First-principles data

crystal; symmetry; case; theory; remark; result; experimental value
zinc blende cuprous chloride; F-43m, no. 216; -; B3LYP; -; ΔHf -0.71 eV/atom; formation enthalpy -134.7 kJ/mol, or -0.698 eV/atom (zincblende, 298 K)
WCl4 (tungsten(IV) chloride); C2/m, no. 12; -; revPBE+D3; -; atomic volume 22.7 A^3/atom; -
cubic cesium tin(IV) bromide; -; -; HSE06; -; ΔHf -1.37 eV/atom; -
thortveitite-type manganous pyrophosphate; -; -; B3LYP; -; Mn spin magnetic moment ms 4.26 Bohr magnetons; -
Be3Al2Si6O18 beryl; -; -; rVV10; -; bulk elastic modulus 169 GPa; bulk modulus 181 GPa (beryl, single crystal, 298 K, adiabatic)
perovskite potassium copper trifluoride; I4/mcm, no. 140; -; BLYP; -; atomic volume 14.8 A^3/atom; volume 13.49 Å³/atom (diffraction)
ErCl3 (erbium(III) chloride); C2/m, no. 12; -; HSEsol; -; "unit-cell edge length a 6.792 Å; unit cell dimension b 11.742 Å; cell length c 6.795 Å; angle β between lattice vectors a and c 108.60 degrees"; -
Pb5Ge3O11; P3; -; LAK; -; atomic volume 18.0 A^3/atom; volume 16.95 Å³/atom (298 K, diffraction)
CeMoO4Cl; Pc, no. 7; -; RPBE; -; "unit-cell edge length a 9.880 Å; unit cell dimension b 6.036 Å; cell length c 7.994 Å; angle β between lattice vectors a and c 90.15 degrees"; -
zinc blende gallium(III) arsenide; F-43m, no. 216; -; OFR2; -; ΔHf -0.40 eV/atom; formation enthalpy -71 kJ/mol (298 K)
LaAu; Pnma; -; optB88-vdW; -; atomic volume 27.6 A^3/atom; -
trigonal caesium antimony chloride; P321, no. 150; -; RPBE; -; "unit-cell edge length a 8.199 Å; cell length c 9.834 Å"; a = 7.633, c = 9.345 Å (diffraction)
chalcopyrite silver gallium diselenide; -; -; BEEF-vdW; -; bulk elastic modulus 45 GPa; bulk modulus 59.8 GPa (chalcopyrite)
klockmannite copper monoselenide; -; -; PBE0; -; ΔHf -0.20 eV/atom; formation enthalpy -39.5 kJ/mol, or -0.205 eV/atom (α, 298.15 K, direct synthesis calorimetry)
Ba3Bi2TeO9; P-3c1, no. 165; -; revPBE+D3; -; atomic volume 16.6 A^3/atom; volume 16.41 Å³/atom (diffraction)
rock-salt NaBr; Fm-3m; on the r2SCAN+rVV10 structure; AFQMC, under hydrostatic pressure; in a supercell of 8 atoms, carried to the infinite crystal by the RPA; bulk elastic modulus 22 GPa; bulk modulus 22.6 GPa (4.2 K)
Ca4GdO(BO3)3 (gadolinium calcium oxoborate); Cm, no. 8; -; optB86b-vdW; -; "unit-cell edge length a 8.073 Å; unit cell dimension b 16.017 Å; cell length c 3.544 Å; angle β between lattice vectors a and c 101.17 degrees"; a = 8.105, b = 16.032, c = 3.56 Å (295 K, powder XRD, on the paper's own axes)
CaTaO2N (calcium tantalum oxynitride); Pmc21, no. 26; -; optB86b-vdW; -; "unit-cell edge length a 7.795 Å; unit cell dimension b 5.553 Å; cell length c 5.672 Å"; -
natrotantite (Na2Ta4O11); -; -; MS2; -; atomic volume 12.0 A^3/atom; volume 11.92 Å³/atom (293 K, diffraction)
rock-salt NaCl; Fm-3m; -; revPBE; -; "P-wave velocity 4.29 km/s; transverse sound velocity vt 2.51 km/s; Debye temperature θD 284 K"; longitudinal speed of sound 4.55 km/s (halite, isotropic polycrystal average), transverse speed of sound 2.7 km/s (298 K), Debye temperature 321.2 K (from elastic constants, ultrasonic elastic constants at low temperature)
cubic perovskite KMnF3; Pm-3m; -; LAK; -; atomic volume 14.7 A^3/atom; volume 14.65 Å³/atom (293 K, diffraction)
CrB-type PrNi; -; -; optB88-vdW; -; ΔHf -0.36 eV/atom; formation enthalpy -56.2 kJ/mol (by direct synthesis calorimetry)
orthorhombic europium trifluoride; -; -; LAK; -; ΔHf -4.06 eV/atom; formation enthalpy -1571 kJ/mol (298 K)
Li2ZnGe; F-43m; -; GGA-PBEsol; -; atomic volume 14.0 A^3/atom; volume 14.28 Å³/atom (diffraction)